First-principles data

| compound | space group | case | theory | result | experiment |
|---|---|---|---|---|---|
| NaZrIrSn | F-43m | - | r2SCAN | energy of formation -0.54 eV/atom | - |
| BaB$_{2}$C$_{4}$ | Amm2, No. 38 | - | r2SCAN | energy of formation -0.29 eV/atom | - |
| MnP-type NiSi | Pnma | compare: elements | LDA | volume in LDA 11.51 Å³ per atom; formation energy in LDA -0.612 eV per atom | volume = 12.10 Å³/atom (diffraction), formation enthalpy = -86.3 kJ/mol |
| BaY$_{2}$S$_{4}$ | Cmcm, No. 63 | - | HSE06 | computed band gap 2.20 eV | - |
| Tl$_{4}$AuBr$_{3}$ | I$\bar{4}$3m, No. 217 | - | HSE06 | computed band gap 0.91 eV | - |
| SrCaPt | F$\bar{4}$3m, No. 216 | - | PBE | computed band gap 0.00 eV | - |
| Gd$_{12}$Co$_{4}$Cu$_{3}$ | Immm, No. 71 | - | r2SCAN | density 8.20 g/cm³; energy above competing phases 55 meV/atom; cohesive energy 4.19 eV/atom; states at Fermi level 0.63 per eV per atom | - |
| CsKNaSb | F-43m | - | r2SCAN | density 3.62 g/cm³; cohesive energy 1.83 eV/atom | - |
| NbCuAlH | P4/nmm, No. 129 | - | r2SCAN | energy of formation -0.26 eV/atom | - |
| NaPt$_{2}$AlO$_{6}$ | C2/m, No. 12 | - | r²SCAN+rVV10 | energy of formation -1.50 eV/atom | - |
| Y$_{2}$TeSe$_{2}$ | C2/m, No. 12 | - | HSE06 | computed least direct gap 1.72 eV; density 4.96 g/cm³; energy above competing phases 9 meV/atom | - |
| Cu$_{2}$BeSiSe$_{4}$ | Pmn2$_{1}$, No. 31 | - | r2SCAN | energy of formation -0.49 eV/atom | - |
| LaBe$_{2}$H$_{7}$ | P1, No. 1 | - | r2SCAN | volume 10.2 Å³/atom | - |
| ReBe$_{20}$B$_{2}$ | Fd$\bar{3}$m, No. 227 | - | r2SCAN | shear modulus 152 GPa; Young's modulus 342 GPa | - |
| Ni$_{2}$Be$_{9}$Si | R3m, No. 160 | no spin | r2SCAN | energy of formation -0.20 eV/atom | - |
| KTl$_{4}$CuS$_{3}$ | Cm, No. 8 | - | r²SCAN+rVV10 | energy of formation -0.48 eV/atom | - |
| Lu$_{3}$MgAu$_{2}$In$_{3}$ | P$\bar{6}$2m, No. 189 | - | r2SCAN | bulk modulus 81 GPa | - |
| BaAl$_{2}$O(BO$_{3}$)$_{2}$ | C2, No. 5 | - | r2SCAN | energy of formation -3.02 eV/atom | - |
| Na$_{2}$SnS$_{3}$ | Cc, No. 9 | - | r2SCAN | computed least direct gap 2.45 eV | - |
| ZrSe$_{3}$ | P2$_{1}$/m, No. 11 | - | r²SCAN+D3 | net moment 0.00 μB/atom | - |
| ordered Mg$_{0.5}$Zn$_{0.5}$S | P$\bar{4}$m2, No. 115 | - | HSE06 | volume 21.4 Å³/atom | - |
| ErSCl | Pmmn, No. 59 | - | PBE | volume 30.4 Å³/atom | - |
| Ca3CdPb2 | P-3m1 | - | PBE | computed band gap 0.00 eV | - |
| Zr5Te3 | P63/mcm | - | r2SCAN | volume 22.5 Å³/atom | - |